Simulation summary

Calculations on Sb4S3 (space group R-3m, no. 166) with r2SCAN+rVV10 yield a lattice constant a of 4.024 Å, a lattice constant c of 39.59 Å, a density of 5.233 g/cm³ and a mean distance to the nearest neighbour of 2.768 Å.

Calculations on LaSc3As4Te4 (space group Pm, no. 6) with DFT-HSE06 yield a lattice constant a of 7.373 Å, a lattice constant b of 3.963 Å, a lattice constant c of 9.758 Å, a density of 6.312 g/cm³, a mean distance to the nearest neighbour of 2.830 Å and a β of the conventional cell of 90.27 °.

With DFT-r2SCAN, we obtain for MoSi2-type Ti2Pd ([001] axis strained uniaxially by +1%) a lattice constant a of 3.092 Å, a lattice constant c of 10.05 Å, a density of 6.992 g/cm³, a mean distance to the nearest neighbour of 2.738 Å, a shortest distance from Pd to its first shell of neighbours of 2.738 Å and a longest distance from Pd to its first shell of neighbours of 2.738 Å. As measured, unstrained Ti2Pd (I4/mmm) has a = 3.09, c = 10.054 Å (X-ray powder diffraction).

Calculations on Ba2Cu2BiAs (space group P-6m2) (P-6m2 order with 0% unlike pairs) with DFT-r2SCAN yield a lattice constant a of 4.540 Å, a lattice constant c of 9.440 Å, a density of 6.758 g/cm³ and a mean distance to the nearest neighbour of 2.896 Å.

With DFT-r2SCAN, we obtain for CaB2S4 (space group I4/m) a lattice constant a of 7.137 Å, a lattice constant c of 5.144 Å, a density of 2.408 g/cm³ and a mean distance to the nearest neighbour of 2.061 Å.

With DFT-HSE06, we obtain for Rh4Sb4SeS3 (space group R3, no. 146) ((0001)-plane biaxial strain: +1.5%) a lattice constant a of 8.725 Å, a lattice constant c of 10.32 Å, a density of 7.863 g/cm³, a mean distance to the nearest neighbour of 2.489 Å, a shortest distance from Sb to its first shell of neighbours of 2.509 Å and a longest distance from Sb to its first shell of neighbours of 2.602 Å.

Calculations on NbW7 (space group P4/mmm) (at 12 GPa) with DFT-r2SCAN yield a lattice constant a of 4.447 Å, a lattice constant c of 6.279 Å, a density of 18.45 g/cm³, a mean distance to the nearest neighbour of 2.719 Å, a shortest distance from W to its first shell of neighbours of 2.716 Å and a longest distance from W to its first shell of neighbours of 2.728 Å.

With DFT-r2SCAN, we obtain for ScGa2AlN4 (space group Pm, no. 6) (at p = 6 GPa) a lattice constant a of 5.150 Å, a lattice constant b of 3.212 Å, a lattice constant c of 5.581 Å, a density of 4.809 g/cm³, a mean distance to the nearest neighbour of 1.913 Å and a shortest distance from Ga to its first shell of neighbours of 1.901 Å.